{"formula": "Be5Cu", "sg": "F-43m", "xc": "MACE-MPA-0 (machine-learned potential)", "lowest ω_opt(Γ) (< 0 if imaginary) [cm-1]": 242.2}
{"formula": "monoclinic TlCl2Br", "sg": "Cm, monoclinic", "xc": "PBEsol+D3(BJ)", "average volume per atom [Å³/atom]": 27.8}
{"formula": "AgCuAl2Te4", "sg": "I-4", "xc": "DFT (r2SCAN)", "remark": "without LO-TO splitting", "maximum zone-center phonon frequency (no LO-TO splitting) [cm-1]": 320}
{"formula": "monoclinic CdSn2Te2Se", "sg": "C2, monoclinic", "case": "on the lattice of PbSn2Te2Se", "xc": "DFT (PBEsol)", "D(E) averaged from about 0.4 eV below to about 0.4 eV above E_F [states/eV per atom]": 0.200}
{"formula": "orthorhombic La2CuAsS5", "sg": "Ima2, orthorhombic", "xc": "DFT (r2SCAN)", "lowest ω_opt(Γ) (< 0 if imaginary) [cm-1]": 15.94}
{"formula": "monoclinic CsCl2", "sg": "C2/m, monoclinic", "xc": "hybrid DFT (HSE06)", "lowest ω_opt(Γ) (< 0 if imaginary) [cm-1]": 22.40}
{"formula": "scheelite-type ScVO4", "sg": "I41/a", "case": "+2% biaxial strain in the (110) plane", "xc": "DFT (r2SCAN)", "theoretical smallest direct gap [eV]": 2.616, "measured": "unstrained ScVO4 (I41/amd): optical gap 3.49 eV (77 K, lowest band of the luminescence excitation spectrum)"}
{"formula": "tetragonal ordered Sr1.5Ca0.5Ga", "sg": "P4/mmm, tetragonal", "xc": "DFT (LDA)", "average volume per atom [Å³/atom]": 32.0}